| formula | space group | case | method | remark | result | experimental value |
|---|---|---|---|---|---|---|
| Pb4 Pt1 Rh1 | Cmme, #67 | ε_[100] = +2%, uniaxial | MACE-MPA-0 (machine-learned potential) | - | volume 23.8 Å³ per atom | - |
| Cs2 Pb1 Se3 | C2/m, #12 | - | DFT (PBEsol) | - | shortest distance from Pb to its first shell of neighbours 2.565 Å; longest distance from Pb to its first shell of neighbours 2.712 Å | - |
| ordered LiGa0.5Al0.5O2 | C2/m, #12 | biaxially strained by +1% in the (001) plane | DFT (PBEsol) | - | energy relative to the unstrained cell 1.365 meV/atom; mean in-plane stress, positive in tension 2.507 GPa | - |
| ordered GeS0.25Se0.75 | Pm, #6 | - | rev-vdW-DF2 | - | electron effective mass 0.24 electron masses | - |
| delafossite PdCoO2 | - | - | DFT (PBEsol) | - | volume 10.1 Å³ per atom | - |
| ordered W0.5Mo0.5Se2 | P-6m2, #187 | ε_[0001] = -1.5%, uniaxial | GW (G0W0 from PBE) | - | calculated smallest direct gap 1.755 eV | unstrained W0.5Mo0.5Se2 (alloy, P63/mmc): smallest direct gap 1.6 eV (80 K, reflectance) |
| ordered Al0.5Ga1.5O3 | R3, #146 | - | DFT (PBE) | - | electron effective mass 0.26 electron masses | - |
| C1 Ge1 Si6 | Pm, #6 | biaxially strained by +1% in the (010) plane | DFT-LDA | doubtful | density of states within about 0.2 eV of the Fermi level 0.099 states/eV per atom | - |
| CaHCl (calcium hydride chloride) | P6_3/mmc, #194 | - | GW (G0W0 from PBE) | - | calculated band gap 6.17 eV | - |
| Ag6 Cu8 Ni1 Pt1 | Pm, #6 | - | DFT (PBEsol) | - | shortest distance from Pt to its first shell of neighbours 2.558 Å; longest distance from Pt to its first shell of neighbours 2.804 Å | - |
| Ag9 Au1 Ge1 In1 | Pm, #6 | - | r2SCAN meta-GGA | - | density of states within about 0.4 eV of the Fermi level 0.280 states/eV per atom | - |
| Al2 Co1 Cu1 | P4/mmm, #123 | - | DFT (PBE) | - | density of states within about 0.2 eV of the Fermi level 0.361 states/eV per atom; spin polarisation near the Fermi level 1.93 %; shear modulus (Hill average) 69.18 GPa; Young's modulus (Hill average) 178.4 GPa; elastic constant C11 202.6 GPa; elastic constant C12 103.2 GPa | - |
| B20 ruthenium monosilicide | - | - | DFT (PBE) | - | shear modulus (Hill average) 99.38 GPa; Young's modulus (Hill average) 256.8 GPa; elastic constant C11 291.7 GPa; elastic constant C12 163.0 GPa; elastic constant C44 132.9 GPa | - |
| NbTi3O8 | P2/m | - | SevenNet-l3i5 (machine-learned potential) | - | energy relative to the C2/m structure -0.40 meV/atom | - |
| P1 Sb1 Sc1 V1 | P6_3mc, #186 | +3.38% [0001]/[11-20] shear strain | optB86b-vdW | doubtful | density of states within about 0.2 eV of the Fermi level 0.342 states/eV per atom | - |
| C2 Ge3 Pb3 | R3m, #160 | - | DFT (PBEsol) | - | density of states within about 0.2 eV of the Fermi level 0.257 states/eV per atom | - |
| Ti | Im-3m | - | DFT (PBEsol) | - | density 4.808 g/cm³; mean distance to the nearest neighbour 2.780 Å; lattice constant a 3.210 Å; mean distance from the Ti site to its 8 nearest neighbours 2.780 Å | density 4.32 g/cm³ (β, high-temperature phase, measurement temperature unclear), a = 3.306 Å (β, bcc, high-temperature phase, above 880 °C) |
| ordered LiTa0.5Nb0.5O3 | R-3, #148 | - | DFT-LDA | - | lowest optical phonon at the zone centre (negative if imaginary) -41.86 cm⁻¹ | - |
| Ba4MoCr3O12 | I4/mmm | - | PBE+U | - | volume 13.1 Å³ per atom | - |
| W3NbSe2Te6 | Pm | - | r²SCAN+D3(BJ) | - | mean distance from the Nb site to its 8 nearest neighbours 2.794 Å | - |
| rock-salt scandium(III) nitride | Fm-3m, #225 | biaxially strained by +3% in the (001) plane, cell otherwise fixed | DFT (PBEsol) | - | energy relative to the unstrained cell 29.37 meV/atom; mean in-plane stress, positive in tension 13.17 GPa | - |
| ordered Ge0.25Si0.75 | C2/m, #12 | P = 2 GPa | GFN1-xTB (tight binding) | - | volume 22.0 Å³ per atom | - |
| Nb (columbium) | Im-3m, #229 | biaxially strained by -1.5% in the (001) plane | EAM (force field) | - | energy relative to the unstrained cell 6.222 meV/atom; mean in-plane stress, positive in tension -3.798 GPa | - |
| In2 Lu3 N5 | C2/m, #12 | - | DFT (PBEsol) | doubtful: it includes the strain energy of another functional's geometry | formation energy -1.29 eV per atom | - |